DFT results

PBEsol gives trigonal Zr2HfCN2 (No. 156) (-1.2% uniaxial strain parallel to [0001]) a lattice parameter a of 3.248 Å, a lattice constant c of 7.816 Å, a mass per unit volume of 9.326 g/cc, an average nearest-neighbor distance of 2.270 Å, a minimum distance from C to its nearest neighbors of 2.259 Å and a maximum first-shell bond length around carbon of 2.298 Å. PBEsol predicts that orthorhombic CoFe2 (No. 69) (biaxial ε∥ = -1.5%, (010) plane) has an atomic volume of 10.7 A^3/atom. In experiments on unstrained SiO2 (P3221), the volume is 12.56 Å³/atom (diffraction). PBE gives α-quartz SiO2 (biaxial ε∥ = +1.2%, (0001) plane) an atomic volume of 13.7 A^3/atom. PET-OMAD-S (machine-learned potential) gives orthorhombic Ti3NbSi8 (No. 25) a bulk modulus B of 138 GPa. PBE gives a 2D slab of InBiSnTe4 (remark: doubtful) an ionization potential of 4.86 eV. r2SCAN gives trigonal Zn2SSe (No. 156) (+3% uniaxial strain parallel to [11-20]) an atomic volume of 21.4 A^3/atom. GFN1-xTB (tight binding) predicts that trigonal Ga3PAs2 (No. 156) (using the Al3PAs2 cell parameters) has an elastic stiffness constant C44 of 31.14 GPa, a Voigt-Reuss-Hill Poisson ratio ν_VRH of 0.331, a longitudinal acoustic velocity (polycrystalline average) of 5.309 km s⁻¹, an isotropic aggregate VS of 2.669 km s⁻¹ and a Debye temperature derived from elastic moduli of 320.4 K. LDA predicts that VS (Fm-3m) (remark: not the ground state) has a DOS within ~0.2 eV of EF of 1.239 states/eV per atom, a mean Fermi velocity ⟨vF⟩ of 3.542 10⁵ m/s, a spin polarization P close to the Fermi level of 35.63 % and a maximum local spin moment of 1.408 μB. PBE gives rhombohedral BiGaZn6 (No. 166) a formation energy from the elements of 0.12 eV atom⁻¹. HSE06 gives rhombohedral Al2PAs (No. 160) (under 1 GPa pressure) a theoretical min. direct gap of 2.988 eV. PBEsol gives tetragonal NbZrO4 (No. 123) a DOS within ~0.2 eV of EF of 0.717 states/eV per atom. LDA gives MgZnO2 (P-4m2) (-2% biaxial strain in the (001) plane) a strain perpendicular to the (001) plane of 3.152 %. PBEsol+D3(BJ) predicts that trigonal HgCdMgSe3 (No. 156) has an atomic volume of 26.9 A^3/atom. PBE+D3(BJ) predicts that HfSnS2Se2 (P3m1) has a hole eff. mass (directional harmonic avg.) of 0.316 m_e. PBE0 gives trigonal Al4TeSe2S (No. 156) a theoretical min. direct gap of 2.796 eV. Experiment gives CsI (Pm-3m) a volume of 47.62 Å³/atom (diffraction). LDA gives CsCl-type CsI (No. 221) an atomic volume of 42.9 A^3/atom. MACE-MPA-0 (machine-learned potential) gives orthorhombic Ga2La3Lu3O10 (No. 42) a formation energy from the elements of -2.92 eV atom⁻¹. PBEsol gives trigonal GeScSb3Te7 (No. 156) a hole eff. mass (directional harmonic avg.) of 0.104 m_e. MACE-MPA-0 (machine-learned potential) gives rhombohedral SnSiO4 (No. 166) an atomic volume of 22.9 A^3/atom. Experimentally, NaSbO3 (R-3) has a band gap of 3.6 eV (ilmenite). B3LYP predicts that ilmenite NaSbO3 (No. 148) has a theoretical bandgap of 4.91 eV. Measurements on PbCsF3 (Pm-3m) find a volume of 22.12 Å³/atom (diffraction). CHGNet 0.3.0 (machine-learned potential) predicts that cubic PbCsF3 has an atomic volume of 23.7 A^3/atom. Measurements on Fe (Im-3m) find a C12 of 141 GPa (α, bcc, single crystal, 298 K), a C44 of 116 GPa (bcc, 250 K) and an ordered moment of 2.2 μB (for Fe, by neutron scattering). r2SCAN gives bcc Fe (Im-3m) an elastic stiffness constant C12 of 154.2 GPa, an elastic stiffness constant C44 of 99.43 GPa and a maximum local spin moment of 2.692 μB. PBEsol predicts that tetragonal ZnMg3O4 (No. 123) (remark: doubtful: it includes the strain energy of another functional's geometry) has a relative total energy (Cmmm phase taken as zero) of 0.38 meV atom⁻¹. MACE-MPA-0 (machine-learned potential) predicts that rhombohedral CdGeO3 (No. 167) has an arithmetic mean of the Voigt and Reuss shear moduli of 78.93 GPa, a Young's modulus (Voigt–Reuss–Hill average) of 206.2 GPa, an elastic stiffness constant C11 of 321.8 GPa, an elastic stiffness constant C12 of 152.8 GPa, an elastic stiffness constant C13 of 92.40 GPa and an elastic stiffness constant C33 of 288.6 GPa. PBEsol predicts that tetragonal NbZrF6 (No. 139) has an atomic volume of 17.6 A^3/atom. PBEsol predicts that antifluorite Li2S (Fm-3m) (+2% biaxial strain in the (001) plane, other dimensions held) has an εs of 7.9. PBE+U gives hexagonal Al3Ga2Eu3 (No. 194) a net magnetic moment μ of 0.00 Bohr magnetons per atom. PBEsol gives cubic Si5Ge3 (No. 215) (remark: without LO-TO splitting) an ω_max(Γ) of 466 cm-1. Experiment gives InSe (P-6m2) a = 4.005, c = 16.64 Å (X-ray diffraction). Experiment gives InSe (phase not stated) a density of 5.55 g/cm³. PBE+D3(BJ) predicts that ε-InSe (No. 187) has a lattice parameter a of 4.036 Å, a lattice constant c of 16.61 Å, a mass per unit volume of 5.491 g/cc and an average nearest-neighbor distance of 2.661 Å. PBEsol gives D019 Al3Y an atomic volume of 19.2 A^3/atom. PET-OMAD-S (machine-learned potential) gives rhombohedral SnAgAu (No. 160) a formation energy from the elements of 0.05 eV atom⁻¹. HSE06@PBE gives SnGeSiSe6 (P2) a theoretical min. direct gap of 1.052 eV.